DFT results

crystal  space group  method  mean atomic volume [Å3/atom]  experiment
B₃AsO₆  C2, No. 5  DFT (PBE)  37  -
mercury monoxide  C2/c, No. 15  r2SCAN+D4  17  HgO (Imm2): volume = 16.13 Å³/atom (diffraction)
CsVWO₆  P2₁/m, No. 11  r2SCAN meta-GGA  16  -
LuW₄B₄  Immm, No. 71  r2SCAN meta-GGA  12  -
Rb₃BeF₅  P4̄3m, No. 215  DFT (PBE)  20  -
NbSe2  P-3m1  r2SCAN+D4  23  NbSe2 (P-6m2): volume = 22.24 Å³/atom (diffraction)
FeVO₂(OH)₂  Fdd2, No. 43  HSE06 hybrid DFT  8  -
Sc₄Rh₃Ge₄  C2/m, No. 12  r2SCAN meta-GGA  17  -
Au₂CrO₄  I4₁/a, No. 88  DFT (PBE)  67  -
Y3Ga5  Cmcm  DFT (PBE)  21  -
C₂O₂N₂S₂  C2/c, No. 15  r2SCAN+D4  14  -
HfBe2  I41/amd  r2SCAN meta-GGA  13  -
Fe5F12  Cmmm  r2SCAN+U  13  -
Na₃Li₄Cu₂Cl₁₁  P1̄, No. 2  r2SCAN meta-GGA  21  -
Cs₃AlBi₂  Ibam, No. 72  DFT (PBE)  50  -
KCu₂I₃  Cmcm, No. 63  r2SCAN+rVV10  32  -
BeO  Cmc21  HSE06 hybrid DFT  7  BeO (P63mc): volume = 6.90 Å³/atom (diffraction)
LiTl₉Mn₃F₂₄  Pmm2, No. 25  r2SCAN+U  17  -
Na4TeO5  P-1  DFT (PBE)  13  volume = 11.88 Å³/atom (diffraction)
SmAu₂Ge₂  P2₁/m, No. 11  r2SCAN meta-GGA  20  -
V₃SeI₇  P3m1, No. 156  r2SCAN+rVV10  31  -
Rb₂PtO₂  Immm, No. 71  HSE06 hybrid DFT  18  -
YbBrF  P4/nmm  r2SCAN meta-GGA  20  -
HfTaTeI₇  P2, No. 3  r2SCAN+D4  39  -